{"formula": "smithsonite (ZnCO3)", "sg": "R-3c", "measured": "a = 4.66, c = 14.99 Å (smithsonite), density = 4.4 g/cm³ (smithsonite)", "xc": "DFT (PBE)", "a-axis length [angstrom]": 4.715, "cell length c [angstrom]": 15.28, "density ρ [g cm⁻³]": 4.248, "mean NN distance [angstrom]": 1.465, "min. Zn–1NN distance [angstrom]": 2.145, "longest center-to-vertex distance in the Zn coordination polyhedron [angstrom]": 2.145}
{"formula": "Ga3Ni20B6", "sg": "Fm-3m, no. 225", "xc": "DFT (PBE)", "a-axis length [angstrom]": 10.49}
{"formula": "NiCoFeMn", "sg": "Pmm2, no. 25", "case": "-0.8% [100] uniaxial strain", "xc": "DFT (PBEsol)", "a-axis length [angstrom]": 2.455, "unit-cell parameter b [angstrom]": 3.472, "cell length c [angstrom]": 4.931, "density ρ [g cm⁻³]": 9.025, "mean NN distance [angstrom]": 2.438, "min. Fe–1NN distance [angstrom]": 2.425}
{"formula": "Pd2SeTe", "sg": "P-6m2", "case": "-1% biaxial strain in the (0001) plane", "xc": "DFT (PBE)", "a-axis length [angstrom]": 4.021, "cell length c [angstrom]": 5.789, "density ρ [g cm⁻³]": 8.593, "mean NN distance [angstrom]": 2.729, "min. Pd–1NN distance [angstrom]": 2.722, "longest center-to-vertex distance in the Pd coordination polyhedron [angstrom]": 2.947}
{"formula": "In5Co6Ho3", "sg": "Immm, no. 71", "xc": "DFT (PBE)", "a-axis length [angstrom]": 4.280, "unit-cell parameter b [angstrom]": 9.572, "cell length c [angstrom]": 12.65}
{"formula": "Ti3ZrSi4", "sg": "Pm, no. 6", "case": "(001) biaxial strain, ε = +3.6%", "xc": "DFT (PBEsol)", "a-axis length [angstrom]": 5.238, "unit-cell parameter b [angstrom]": 3.794, "cell length c [angstrom]": 6.402, "density ρ [g cm⁻³]": 4.532, "mean NN distance [angstrom]": 2.549, "min. Ti–1NN distance [angstrom]": 2.581}
{"formula": "GeSb2Se2Te2", "case": "free-standing 2D crystal", "xc": "rev-vdW-DF2", "a-axis length [angstrom]": 4.117, "mean NN distance [angstrom]": 2.896, "height difference Δz between the highest and lowest atoms [angstrom]": 10.80}
{"formula": "NaCl-type barium selenide", "measured": "a = 6.6 Å (cubic, 298 K), density = 5.02 g/cm³ (B1)", "xc": "r2SCAN meta-GGA", "a-axis length [angstrom]": 6.672, "density ρ [g cm⁻³]": 4.836, "mean NN distance [angstrom]": 3.336, "min. Ba–1NN distance [angstrom]": 3.336, "longest center-to-vertex distance in the Ba coordination polyhedron [angstrom]": 3.336}
{"formula": "InScN2", "sg": "R-3m, no. 166", "case": "P = 2 GPa", "xc": "DFT (PBEsol)", "a-axis length [angstrom]": 3.238, "cell length c [angstrom]": 15.49, "density ρ [g cm⁻³]": 6.649, "mean NN distance [angstrom]": 2.253, "min. N–1NN distance [angstrom]": 2.234, "longest center-to-vertex distance in the N coordination polyhedron [angstrom]": 2.312}
{"formula": "CaPbTi2O6", "sg": "P4mm", "case": "-2.4% uniaxial strain along [110]", "xc": "DFT (PBEsol)", "a-axis length [angstrom]": 3.798, "cell length c [angstrom]": 8.437, "density ρ [g cm⁻³]": 5.991, "mean NN distance [angstrom]": 1.977, "min. Pb–1NN distance [angstrom]": 2.529, "longest center-to-vertex distance in the Pb coordination polyhedron [angstrom]": 2.758}
{"formula": "W3S5Se", "case": "free-standing 2D crystal, uniaxially strained by +2.25% along a shortest lattice vector", "xc": "r2SCAN meta-GGA", "a-axis length [angstrom]": 3.277, "unit-cell parameter b [angstrom]": 16.55, "mean NN distance [angstrom]": 2.415, "height difference Δz between the highest and lowest atoms [angstrom]": 3.278, "min. S–1NN distance [angstrom]": 2.396, "longest center-to-vertex distance in the S coordination polyhedron [angstrom]": 2.428}
{"formula": "Pd2BaAs2", "sg": "P4/mmm, no. 123", "measured": "a = 4.344, c = 5.754 Å (CeMg2Si2-type, primitive tetragonal, powder XRD)", "xc": "DFT (PBEsol)", "a-axis length [angstrom]": 4.328, "cell length c [angstrom]": 5.650, "density ρ [g cm⁻³]": 7.845, "mean NN distance [angstrom]": 2.719}